Calculated properties

Task: estimate the PET-MAD-S 1.6 (machine-learned potential) result for MgO (magnesium monoxide) (P4_2/mnm) (remark: without LO-TO splitting).
Answer: ω_max(Γ) 616 cm^-1
As measured, MgO (rocksalt, Fm-3m) has a highest zone-centre phonon of 396.5 cm⁻¹ (single crystal, 295 K, infrared reflectance).

Task: estimate the MACE-MPA-0 (machine-learned potential) result for In2GaAlO6 (P-6m2) (remark: without LO-TO splitting).
Answer: ω_max(Γ) 685 cm^-1

Task: estimate the DFT (PBE) result for B4P3N (P-43m) (remark: without LO-TO splitting).
Answer: ω_max(Γ) 862 cm^-1

Task: estimate the PET-OMAD-S (machine-learned potential) result for vacancy-ordered double perovskite cesium chlorostannate (Fm-3m) (-1% biaxial strain in the (110) plane) (remark: without LO-TO splitting).
Answer: ω_max(Γ) 296 cm^-1
Experimentally, unstrained Cs2SnCl6 (vacancy-ordered double perovskite, Fm-3m) has a highest zone-centre phonon of 308 cm⁻¹ (powder, Raman spectroscopy).

Q: What does DFT (PBEsol) give for Ge3Si (P63mc) (+1.5% shear strain between [0001] and [1-100]) (remark: without LO-TO splitting)?
A: The ω_max(Γ) is 395 cm^-1.

Q: What does DFT (PBEsol) give for Ta4C3Si (P6_3/mmc) (remark: without LO-TO splitting)?
A: The ω_max(Γ) is 674 cm^-1.

Q: What does MACE-MPA-0 (machine-learned potential) give for PbNi2O3 (Cmmm) (remark: doubtful: it relaxed to a cell whose proportions differ from the given one's by over 8%; without LO-TO splitting)?
A: The ω_max(Γ) is 439 cm^-1.

Q: What does MACE-MPA-0 (machine-learned potential) give for GaSb (gallium(III) antimonide) (on the lattice of GaBi) (remark: without LO-TO splitting)?
A: The ω_max(Γ) is 179 cm^-1.
In experiments on unstrained GaSb (zinc blende, F-43m), the highest zone-centre phonon is 225.6 cm⁻¹ (Raman scattering).

Q: What does DFT (PBEsol) give for perovskite-type rubidium niobate (Amm2) (remark: without LO-TO splitting)?
A: The ω_max(Γ) is 594 cm^-1.

Task: estimate the RPBE result for zinc-blende SiGe (F-43m) (remark: without LO-TO splitting).
Answer: ω_max(Γ) 394 cm^-1
In experiments on Si0.5Ge0.5 (diamond-type random alloy, Fd-3m), the highest zone-centre phonon is 490 cm⁻¹ (film, 300 K, Raman scattering).

Q: What does DFT (PBEsol) give for B2 MgAg (remark: without LO-TO splitting)?
A: The ω_max(Γ) is 209 cm^-1.

Task: estimate the DFT (PBE) result for TaTe4 (tantalum tetratelluride) (P4/mcc) (-3.6% biaxial strain in the (001) plane, other dimensions held) (remark: without LO-TO splitting).
Answer: ω_max(Γ) 181 cm^-1

Task: estimate the MACE-MPA-0 (machine-learned potential) result for L10 PdZn (-2% uniaxial strain along [100]) (remark: without LO-TO splitting).
Answer: ω_max(Γ) 179 cm^-1

Q: What does DFT (r2SCAN) give for a sheet of WVS4 (+1.6% biaxial strain in its plane) (remark: without LO-TO splitting)?
A: The ω_max(Γ) is 408 cm^-1.

Q: What does DFT (PBE) give for SrMnO3 (strontium manganese trioxide) (P6_3/mmc) (on the lattice of BaMnO3) (remark: without LO-TO splitting)?
A: The ω_max(Γ) is 628 cm^-1.
Experiment gives unstrained SrMnO3 (Pm-3m) a highest zone-centre phonon of 508 cm⁻¹ (polycrystal, 95.8% dense, 80 K, Raman).

Task: estimate the DFT (PBE) result for magnesite (magnesium carbonate) (R-3c) (+1.2% uniaxial strain along [11-20]) (remark: without LO-TO splitting).
Answer: ω_max(Γ) 1414 cm^-1
As measured, unstrained MgCO3 (R-3c) has a highest zone-centre phonon of 1446 cm⁻¹ (single crystal, Raman).